HSE03 predicts that the (10$\bar{1}$0) face of ScRhAs in P$\bar{6}$2m, no. 189 (22.7 Å thick film) has a theoretical electronic band gap of 0.00 eV. HSE06 hybrid DFT predicts that the (110) face of Fr$_{2}$Se in Fm$\bar{3}$m, no. 225 (14.9 Å thick film) has a theoretical electronic band gap of 1.84 eV. HSE12 gives HfZrAg in P4/nmm, no. 129 a theoretical electronic band gap of 0.00 eV. HSE12s gives the (10$\bar{1}$0) face of Pt$_{2}$PdTe$_{6}$ in P$\bar{3}$1m, no. 162 (12.1 Å thick film) a theoretical electronic band gap of 0.00 eV. HSE06 hybrid DFT predicts that the (100) face of Ni$_{2}$HfGe$_{2}$ in P4/nmm, no. 129 (3.8 Å thick film) has a theoretical electronic band gap of 0.00 eV. HSE06 hybrid DFT predicts that HfPdGa$_{2}$ in Pnma, no. 62 has a theoretical electronic band gap of 0.00 eV. HSE06 hybrid DFT predicts that Heusler TiNi$_{2}$Al has a theoretical electronic band gap of 0.00 eV. When it is measured, the band gap is 0 eV (Heusler, a metal, no gap). HISS gives the (11$\bar{2}$0) face of RuRhCoAl in P3m1, no. 156 (8.2 Å thick film) a theoretical electronic band gap of 0.00 eV. HSE12 predicts that the (100) surface of MgPt5Pd2 in I4/mmm (7.8 Å film) has a theoretical electronic band gap of 0.00 eV. BLYP predicts that the (110) surface of β-PtO2 in Pnnm (6.4 Å film) has a theoretical electronic band gap of 0.00 eV. In the lab, PtO2 (P-3m1) shows a band gap of 1.8 eV (nanostructure, quoted from Jin et al.). HSE06 hybrid DFT gives the (001) surface of CoCu2Al4 in C2/m (8.0 Å film) a theoretical electronic band gap of 0.00 eV. r2SCAN meta-GGA gives the (010) surface of CuGe2As3 in Cc (11.9 Å film) a theoretical electronic band gap of 0.00 eV. r2SCAN meta-GGA gives Rh$_{2}$Co$_{5}$RuNi$_{4}$ in Cm, no. 8 a theoretical electronic band gap of 0.00 eV. DFT-LDA predicts that the (101) face of Ti$_{4}$RhPd in P4/mmm, no. 123 (11.6 Å thick film) has a theoretical electronic band gap of 0.00 eV. vdW-DF-cx gives the (010) surface of SrRh2Ga2 in Fddd (7.8 Å film) a theoretical electronic band gap of 0.00 eV. MS-B86bl predicts that the (010) face of RhCoCuAl$_{3}$ in Amm2, no. 38 (6.2 Å thick film) has a theoretical electronic band gap of 0.00 eV.